Calculated properties

[r2SCAN+U] BaYMn2O5 (P4/nmm): V/N = 13.1 Å3/atom; vs expt.: volume = 13.08 Å³/atom (diffraction)
[DFT-r2SCAN] Th3Ge2 (No. 127): bulk elastic modulus = 86 GPa
[r2SCAN+rVV10] InSbS3 (No. 166): formation energy from the elements = -0.49 eV/atom
[DFT-r2SCAN] Y4RuS3 (No. 221): crystallographic density Dx = 5.28 g/cc, ΔE vs. competing phases = 107 meV per atom, electronic density of states at the Fermi level N(EF) = 0.64 per eV per atom
[DFT-r2SCAN] γ-Bi2MoO6: V/N = 13.9 Å3/atom; vs expt.: volume = 13.59 Å³/atom (diffraction)
[r2SCAN's bands fitted to HSE06's (with spin-orbit coupling)] Tl9BiTe6 (No. 87), temperature: 600, bands: hse06, doping: 21: band gap Eg used in the calculation (HSE06 including spin–orbit interaction, overlap counted as negative) = 0.40 eV
[r2SCAN+rVV10] InSiAsS (No. 160): formation energy from the elements = -0.34 eV/atom
[DFT-r2SCAN] CdBe5Se6(13-3) surface (No. 8): surface energy per unit area = 0.45 J/m^2
[DFT-HSE06] Cs2RbKHf2Mo2N8 (Pca21): computed bandgap energy = 2.99 eV
[r2SCAN+U] FeV3O8 (No. 38): bulk elastic modulus = 165 GPa
[DFT-r2SCAN] Sc4GeS3 (P4/mmm): ρ(300 K) = 39.5 micro-ohm cm
[DFT-HSE06] SiAs5 (No. 10): computed smallest direct gap = 1.00 eV, computed E_gap with SO coupling = 0.90 eV